{"formula": "N1 Ti1", "xc": "MACE-MPA-0 (machine-learned potential)", "mean atomic volume [Å³/atom]": 9.5, "experiment": "volume 9.49 Å³/atom (diffraction)"}
{"formula": "cubic Na₂S", "xc": "DFT-PBEsol", "remark": "doubtful: it includes the strain energy of another functional's geometry", "formation energy per atom [eV/atom]": -1.07, "experiment": "formation enthalpy -372 kJ/mol (cubic, 298 K)"}
{"formula": "orthorhombic ZnSiN2", "sg": "Pna21", "case": "+3% uniaxial strain along [010]", "xc": "DFT-PBE", "unit cell dimension a [Å]": 5.233, "unit-cell edge length b [Å]": 6.499, "unit-cell parameter c [Å]": 5.045, "calculated density [g/cc]": 4.703, "avg. NN distance rNN [Å]": 1.838, "distance from silicon to the closest atom in its first coordination shell [Å]": 1.758, "experiment": "ZnSiN2 (Pna21): a = 5.246, b = 6.28, c = 5.022 Å (powder XRD, on the paper's own axes)"}
{"formula": "B7 In1 N8", "sg": "Cmm2, orthorhombic", "xc": "PET-MAD-S 1.6+D3(BJ) (machine-learned potential)", "frequency of the lowest Γ-point optical mode (negative values denote imaginary frequencies) [cm-1]": -313.6}